Computed values

PBEsol predicts that the (100) surface of tetragonal ZrOS (P4/nmm) (9.0 Å film) (remark: doubtful: it includes the strain energy of another functional's geometry) has a surface energy of 1.07 J/m².
r2SCAN predicts that a thin (0001)-oriented layer of tungsten silicide (WSi2) (about 9 Å thick) has a work function of 4.22 eV.
PBE+U gives layered lithium cobalt dioxide a volume of 8.3 Å³ per atom. When it is measured, the volume is 8.06 Å³/atom (diffraction).
r2SCAN predicts that B2 YAu has a volume of 23.1 Å³ per atom. In experiments on YAu (Pm-3m), the volume is 22.54 Å³/atom (diffraction).
SCAN gives a sheet of SnGeSe2 (remark: doubtful) an electron affinity of 3.73 eV.
HSE06@PBE gives a sheet of alpha-PtO2 (P-3m1) (2 layers) an ionization energy of 8.04 eV.
TPSS predicts that In substituting for Hf (In_Hf) (site 2 of 2) in Hf2TiVO8 (hafnium titanium vanadium oxide) (Pm) (1 in 4) has a net spin moment of the cell of 1 μB and a largest spin moment on one atom of 0.803 μB.
r2SCAN gives a thin (100)-oriented layer of intermetallic Pt3Au2Cu (about 9 Å thick (on the ordered crystal's own axes), with In for the outermost Au) (remark: doubtful) a density of states within about 0.2 eV of the Fermi level of 0.520 states/eV per atom.
r2SCAN predicts that a two-dimensional crystal of Hf1 S1 Se1 (P3m1) (3 layers) (remark: doubtful) has an ionization energy of 5.92 eV.
PBE predicts that Rb2HfF6 (P-3m1) has a static dielectric constant of 9.6.
vdW-DF predicts that ZnMn2Se4 (zinc manganese selenide) (Fd-3m) (remark: doubtful: it includes the strain energy of another functional's geometry) has a formation energy of -0.45 eV per atom.
PET-MAD-S 1.6 (machine-learned potential) gives the intermetallic HfZr(11-20) surface (P-6m2) (6.3 Å film) a surface energy of 1.98 J/m².
optB88-vdW gives Mg6 Se1 Te7 Zn2 (Imm2) a hole mass (harmonic mean over directions) of 0.521 m_e.
PBE gives Be3Cu (C2/m) a density of states within about 0.4 eV of the Fermi level of 0.158 states/eV per atom.
PBEsol predicts that a neutral Si self-interstitial (Si_i) in Ge3 Si5 (Amm2) (under +4.5% of biaxial strain in the (001) plane, 32-atom cell, Ge-rich) (remark: doubtful) has a formation energy of 2.56 eV.
r2SCAN gives Bi substituting for Te (Bi_Te) in rock-salt barium monotelluride (Fm-3m) (1 in 16) a lattice constant a of 7.073 Å, a mean distance from the doped site to its 6 nearest neighbours of 3.574 Å and a change in volume per atom of 0.364 %.
PBEsol predicts that C2 P1 Ta1 (R3m) has a formation energy of 0.34 eV per atom.
PBE+D3 predicts that the orthorhombic sodium borofluoride(001) surface (13.7 Å film) has an ionization energy of 9.23 eV.
PET-OMat-S (machine-learned potential) predicts that L12 Pt3Fe (Pm-3m) (remark: not the ground state) has a volume of 14.9 Å³ per atom. As measured, it has a volume of 14.42 Å³/atom (diffraction).
HSE06@PBE predicts that Sn2ZnO3 (tin zinc oxide) (C2/m) has a calculated smallest direct gap of 2.404 eV.
PBE gives the (11-20) surface of MgSnAs2 (R3m) (8.7 Å film) an ionization energy of 5.08 eV.
PBE+D3(BJ) gives Ga1 In1 Se1 Te1 (Pm) a lattice constant a of 7.030 Å, a lattice constant b of 4.044 Å, a lattice constant c of 8.607 Å, a density of 5.513 g/cm³, a mean distance to the nearest neighbour of 2.587 Å and a β of the conventional cell of 105.7 °.
PBE predicts that the (100) surface of NaCuSe (sodium copper selenide) (P4/nmm) (10.1 Å film) has an ionization energy of 3.52 eV.
PBEsol gives the (11-20) surface of ZrWTi2C4 (zirconium tungsten titanium carbide) (R-3m) (7.8 Å film) a surface energy of 3.37 J/m².
PBE predicts that a neutral Zr antisite on the Sn site (Zr_Sn) in Ba3ZrSn2O9 (barium zirconium tin oxide) (P4/mmm) (30-atom cell, from the pure elements) (remark: doubtful: it includes the strain energy of another functional's geometry) has a formation energy of -6.32 eV.
MS2 gives a two-dimensional crystal of Br1 Ga1 S1 (Pmmn) (2 layers) an ionization energy of 6.65 eV.
PBEsol gives the hexagonal delafossite copper scandium oxide(11-20) surface (6.4 Å film) a mean distance to the nearest neighbour of 1.860 Å, a distance between the film's outermost nuclei of 4.754 Å and a shortest distance between two atoms of 1.809 Å.
PBEsol gives B2 N1 P1 (R3m) a calculated gap between filled and empty levels of 0.055 eV.
PBE predicts that Al1 Ga1 In1 O6 Sc1 (Cm) has a formation energy of -2.37 eV per atom.
LDA predicts that the (001) surface of Fe2Ni3 (Immm) (6.3 Å film) has a work function of 4.55 eV.
MACE-MPA-0 (machine-learned potential) gives intermetallic ZrTiCu2 (P4/mmm) a lowest optical phonon at the zone centre (negative if imaginary) of 95.02 cm⁻¹.
r2SCAN gives a neutral In-site vacancy (V_In) in InAlSb2 (indium aluminum antimonide) (R3m) (28-atom cell) a calculated widest gap near the Fermi level of 0.654 eV and a calculated gap between filled and empty levels of 0.000 eV.